| Compound | Space group | System | Theory | Result | experimental value |
|---|---|---|---|---|---|
| NaRuTeO6 | #13 | - | r2SCAN+rVV10 | magnetic moment per atom 0.00 μB/atom | - |
| B3 MgTe | - | - | PBE | theoretical minimum direct band gap 2.33 eV | band gap 3.5 eV (quoted in the Experimental column of Table 1) |
| CoNbF6 | #225 | - | PBE | magnetic moment per atom 0.25 μB/atom | - |
| Rb4Hf3O8 | #166 | - | HSE06 | theoretical minimum direct band gap 4.44 eV | - |
| Mg(HSO4)2 | #14 | - | HSE06+D3 | mean atomic volume 11.1 Å³/atom | - |
| BaTl2Pb | #123 | no spin | r2SCAN+rVV10 | mass density 9.73 g cm⁻³; energy of cohesion 2.88 eV per atom; DOS at the Fermi level 0.65 per eV per atom | - |
| CuCo3Ru4O12 | #204 | - | PBE+U | mean atomic volume 10.5 Å³/atom | - |
| Cu4MnTe4 | #121 | - | r2SCAN | formation energy per atom -0.18 eV per atom | - |
| Cr3S4 | #141 | - | r2SCAN | mass density 3.71 g cm⁻³; energy relative to competing phases 20 meV per atom; energy of cohesion 4.18 eV per atom; DOS at the Fermi level 0.33 per eV per atom | Cr3S4 (C2/m): density 4.16 g/cm³ |
| TmCoNi3B4 | P21/m | no spin | PBE | formation energy per atom -0.47 eV per atom | - |
| La2FeGaO6 | #148 | - | r2SCAN | formation energy per atom -2.86 eV per atom | - |
| Sc2CF2 | R-3m | - | r2SCAN+rVV10 | magnetic moment per atom 0.00 μB/atom | - |